Compound; Symmetry; Case; Theory; Remark; Result; observed
chalcopyrite CuGaSe2; I-42d; -0.8% biaxial strain in the (001) plane; GGA-PBEsol; without LO-TO splitting; highest zone-center phonon frequency 247 cm⁻¹; unstrained CuGaSe2 (I-42d): highest zone-centre phonon = 257 cm⁻¹ (polarised infrared reflectivity)
SiC; P3m1; -; GFN1-xTB (tight binding); -; volume 12.2 Å³ per atom; SiC (R3m): volume = 10.33 Å³/atom (diffraction)
hexagonal Co4SiGe; P-6m2; -; GGA-PBE; -; "lattice constant a 3.944 Å; lattice constant c 4.953 Å; density 8.374 g/cm³; mean distance to the nearest neighbour 2.327 Å"; -
SiGe; R-3m; +1% uniaxial strain along [0001]; revPBE; -; hole mass (harmonic mean over directions) 0.154 m_e; -